## Ge2Sb2O (Cmc21, no. 36)
r2SCAN+D3(BJ) results
V/N: 24.5 Å³ per atom

## RhPd (R-3m)
DFT (PBEsol) results
electron-phonon resistivity at 300 K: 8.4 μΩ-cm

## Hf2N (dihafnium nitride) (R-3m, no. 166)
RPA@r2SCAN results
E_form: -1.15 eV/atom

## W2Si (I4/mcm)
r2SCAN+SOC results
V/N: 14.4 Å³ per atom

## Mg3CdTe4 (P-43m, no. 215)
WC results
calculated direct gap Eg,dir: 1.726 eV
observed: Mg3CdTe4 (alloy, F-43m): band gap 2.8 eV (film)

## Zr3Pd4Bi3As (I222, no. 23)
HSE06 hybrid DFT results
average electron effective mass: 0.24 m0

## SrCa3S4 (Cmmm, no. 65)
HSE06 hybrid DFT results
calculated direct gap Eg,dir: 3.389 eV

## EuAg3Ga (I4mm)
PET-OMat-S (machine-learned potential) results
remark: doubtful: it relaxed to a cell whose proportions differ from the given one's by over 8%
V/N: 22.5 Å³ per atom

## BaCd2PtSi (I4mm)
r2SCAN meta-GGA results
E_form: -0.53 eV/atom

## Au3Ag3Sn2 (P-6m2, no. 187)
r2SCAN+rVV10 results
V/N: 18.6 Å³ per atom

## SrMgO2 (P3121)
r2SCAN+D3(BJ)-ATM results
calculated E_gap: 3.92 eV

## Zr2SSe2Te (Pm), +2.4% uniaxial strain along [001]
HSE06+D3(BJ) results
calculated direct gap Eg,dir: 0.412 eV
strain energy per atom: 4.624 meV per atom
axial stress under uniaxial loading (tensile positive): 2.518 GPa

## KLiS (P4/nmm, no. 129)
PBEsol+SOC results
calculated direct gap Eg,dir: 3.013 eV

## Rb2SeBr4 (I4/mmm, no. 139), +2% biaxial strain in the (110) plane, other dimensions held
SG4 results
lowest ω_opt(Γ) (< 0 if imaginary): 29.05 cm⁻¹
average electronic part of the relative permittivity: 3.137
long-wavelength index of refraction (isotropic average): 1.771

## 211 MAX phase vanadium aluminium carbide, -1% biaxial strain in the (10-10) plane
DFT (PBEsol) results
λ: 0.255
electron mean free path at 300 K: 8.528 nm

## InGaS2Se (Cm, no. 8), +0.75% biaxial strain in the (001) plane
r2SCAN meta-GGA results
calculated E_gap: 0.80 eV

## rock-salt magnesium telluride
WC results
remark: doubtful: it includes the strain energy of another functional's geometry
energy relative to zinc blende: -8.42 meV per atom

## Ba4SbBiO (I4mm)
PET-OMAD-S (machine-learned potential) results
remark: without LO-TO splitting
ω_max(Γ): 250 cm⁻¹

## InGa3Sb4 (P-43m, no. 215)
SG4 results
V/N: 29.9 Å³ per atom

## Zr4ZnSiC2 (P-6m2, no. 187)
SevenNet-0 (machine-learned potential) results
V/N: 16.8 Å³ per atom

## HfCo2Ga (Fm-3m)
DFT (PBEsol) results
lowest ω_opt(Γ) (< 0 if imaginary): 190.8 cm⁻¹

## Zn2AlBiO6 (R3, no. 146), -1% biaxial strain in the (11-20) plane
DFT-LDA results
calculated direct gap Eg,dir: 0.989 eV

## D1a WNi4
r2SCAN meta-GGA results
V/N: 11.4 Å³ per atom
observed: volume 11.67 Å³/atom (diffraction)

## MgZn3Te4 (P-43m, no. 215)
DFT (PBEsol) results
max. Γ phonon freq. (computed cell): 276.1 cm⁻¹

## AgInTe2 (I-42d), -1.6% biaxial strain in the (100) plane
MACE-MPA-0 (machine-learned potential) results
lowest ω_opt(Γ) (< 0 if imaginary): 27.57 cm⁻¹

## W3Mo5 (Im-3m), on the lattice of Nb3Mo5
revTPSS results
density of states within about 0.2 eV of the Fermi energy: 0.564 states/eV per atom

## Si2CN4 (Aea2, no. 41), +1.2% uniaxial strain along [100]
PET-MAD-S 1.6 (machine-learned potential) results
strain energy per atom: 0.820 meV per atom
axial stress under uniaxial loading (tensile positive): 1.592 GPa

## Ti4TaCo3 (P4/mmm, no. 123)
BLYP results
remark: doubtful: it includes the strain energy of another functional's geometry
E_form: -0.28 eV/atom

## SrCaAu2Zn (Imm2, no. 44), +2% uniaxial strain along [001]
DFT (PBEsol) results
V/N: 24.0 Å³ per atom

## YSeI (Pmmn), -3% biaxial strain in the (001) plane
r2SCAN+D3(BJ) results
strain energy per atom: 16.86 meV per atom
average in-plane normal stress (+ tensile, − compressive): -2.583 GPa

## NiAlGe (F-43m)
MS-PBEl results
density of states within about 0.2 eV of the Fermi energy: 0.333 states/eV per atom
avg. Fermi velocity vF: 9.212 10⁵ m/s

## SrGa2P2 (P63/mmc, no. 194)
MS2 results
calculated E_gap: 0.38 eV